First-principles data

Compound  Symmetry  System  experiment  Functional  Volume per atom [Å3/atom]
tetragonal Ba2AsNbO6  P4/mmm  -  -  PBEsol  13.8
LaRu2Ge2  I4/mmm  -  -  PBE  19.3
orthorhombic tridymite (SiO2)  C2221  +2.4% uniaxial strain along [100]  unstrained SiO2 (C2221): volume 15.08 Å³/atom (diffraction)  LDA  13.5
tetragonal Ba2SnTiO6  P4/mmm  -3% biaxial strain in the (001) plane  -  rigid-ion Morse (force field)  13.0
B2 ScPt  Pm-3m  -  volume 17.45 Å³/atom (diffraction)  r2SCAN  17.8
hexagonal HfCoGa  P-62m  -1.5% biaxial strain in the (10-10) plane  -  SevenNet-l3i5 (machine-learned potential)  15.2
trigonal PbSiGe2  P3m1  +3% biaxial strain in the (0001) plane  -  PET-OMAD-S (machine-learned potential)  27.2
Ni6AuHg  P-6m2  +2.25% biaxial strain in the (11-20) plane  -  PET-OMat-S (machine-learned potential)  13.2